Within hybrid DFT (HSE06), orthorhombic ordered Hg0.8Cd0.2Se0.4Te0.6 in #44 ((010)-plane biaxial strain: +1%) is found to have a V/N of 33 A^3/atom.
Within GAM, orthorhombic HfRhNiCu in #47 is found to have a density of electronic states g(E) within roughly 0.2 eV on either side of the Fermi level of 0.328 states/eV per atom and an avg. Fermi velocity v_F of 2.820 10⁵ m/s.
ZrAuAl in F-43m was studied in DFT-PBEsol, where its bulk modulus equals 128 GPa.
monoclinic NbSeS in #6 was studied in r²SCAN+D3(BJ)-ATM (remark: doubtful: the cell and its end members may not have kept one structure), where its ΔH_mix relative to NbSe2 (R3m) and NbS2 (R3m) equals -2.853 meV per atom.
Within hybrid DFT (HSE06), Sc2IrCu in Fm-3m (+2.4% biaxial strain in the (110) plane) is found to have a density of electronic states g(E) within roughly 0.2 eV on either side of the Fermi level of 0.450 states/eV per atom, an avg. Fermi velocity v_F of 5.590 10⁵ m/s, a strain energy per atom of 10.97 meV per atom and a half-trace of the in-plane stress tensor (compression negative) of 4.131 GPa.
InAl3P4 in P-43m (on the lattice of InAl3As4) was studied in DFT (r2SCAN), where its average nearest-neighbor distance equals 2.486 Å and its mean distance d_avg of the 4 nearest atoms from the P site equals 2.504 Å.
Within PBEsol+SOC, ScFeB2O6 in R-3 (remark: not the ground state) is found to have a net magnetization of 0.5 Bohr magnetons per atom.
tetragonal WPt3In2 in #123 (cell parameters taken from WNi3In2) was studied in SCAN+rVV10, where its theoretical band gap E_g equals 0.0 eV.
Within hybrid DFT (HSE06), Lu2OSeF2 in R-3m is found to have a minimum optical phonon frequency ω_min at the Γ point (imaginary modes negative) of 52.77 cm⁻¹.
Within hybrid DFT (HSE06), rhombohedral La2CoSn in #160 (remark: without LO-TO splitting) is found to have a highest Γ-point phonon frequency of 190 cm⁻¹.
Within DFT-PBEsol, rhombohedral ordered In0.25Ga0.75P0.5As0.5 in #160 is found to have a V/N of 23 A^3/atom.
Within optB88-vdW, trigonal ordered Hf1.5Ti0.5CGe in #156 is found to have a V/N of 15 A^3/atom.
Within r²SCAN+SOC, monoclinic CsKLi2ZrSe4 in #3 is found to have a V/N of 31 A^3/atom.
trigonal Mn2FeNi9 in #164 was studied in hybrid DFT (HSE06), where its theoretical band gap E_g equals 0.0 eV.
trigonal Ti2Nb2VN5 in #156 was studied in DFT (LDA) (remark: doubtful: it includes the strain energy of another functional's geometry), where its ΔH_f equals -1.9 eV per atom.
tetragonal Rb2KTcO4 in #82 (under 5 GPa) was studied in DFT (r2SCAN), where its relative volume variation equals -11.86 %.
NiAs-type ScTe in #194 (+1.5% [11-20] uniaxial strain) was studied in DFT-PBEsol, where its density of electronic states g(E) within roughly 0.2 eV on either side of the Fermi level equals 0.800 states/eV per atom, its strain energy per atom equals 1.177 meV per atom and its uniaxial stress σ (positive in tension) equals 1.020 GPa.
tetragonal ordered Cd0.25Zn0.75O in #115 was studied in BLYP, where its θ_D^el equals 321.5 K.
hexagonal TaRhRu in #194 was studied in RPA@r²SCAN, where its ΔH_f equals -0.4 eV per atom.
hexagonal VWN2 in #189 was studied in revTPSS (remark: doubtful: it includes the strain energy of another functional's geometry), where its ΔH_mix relative to WN (P-6m2) and VN (P-6m2) equals -91.69 meV per atom.
monoclinic ordered Mg0.6Zn0.4S0.2Te0.8 in #8 was studied in B1WC, where its theoretical E_g^dir equals 2.573 eV.
Within HISS, rhombohedral Zr3S2SeTe3 in #146 (remark: doubtful) is found to have a theoretical band gap E_g of 0.4 eV.
orthorhombic MnSb2 in #58 was studied in DFT-PBEsol, where its net magnetization equals 0.3 Bohr magnetons per atom.
Within DFT (r2SCAN), tetragonal ScPd2Zn in #123 is found to have a ΔH_f of -0.7 eV per atom.
rock salt CdS in #225 ((110)-plane biaxial strain: +0.5%) was studied in DFT-PBEsol (remark: without LO-TO splitting), where its highest Γ-point phonon frequency equals 144 cm⁻¹. Experiment gives CdS (F-43m) a highest zone-centre phonon of 246 cm⁻¹ (film, 4.1 nm, 100 K, in situ resonant Raman).
Sc2InGaN4 in P2/m (+2.4% biaxial strain in the (001) plane) was studied in DFT (r2SCAN), where its V/N equals 12 A^3/atom.
MoO3-II in #11 (-1.5% [001] uniaxial strain) was studied in r²SCAN+rVV10 (remark: without LO-TO splitting), where its highest Γ-point phonon frequency equals 1048 cm⁻¹. When unstrained MoO3 (Pnma) is measured, the highest zone-centre phonon is 1004 cm⁻¹ (298 K, b_u Mo-O stretch, infrared).
Cd2Cu in P4/mmm was studied in WC, where its density of electronic states g(E) within roughly 0.2 eV on either side of the Fermi level equals 0.234 states/eV per atom.
monoclinic ordered In0.5Ga0.5S in #5 was studied in hybrid DFT (HSE06), where its theoretical band gap E_g equals 1.3 eV.
KNa3Te2 in P-4m2 was studied in DFT-PBEsol, where its n_∞ (orientational average) equals 2.046.
Within N12, tetragonal ScZrRuPt in #119 is found to have a V/N of 17 A^3/atom.
Within DFT-PBEsol, trigonal ordered Sn0.5Ge0.5 in #164 (under 2 GPa) (remark: without LO-TO splitting) is found to have a highest Γ-point phonon frequency of 239 cm⁻¹.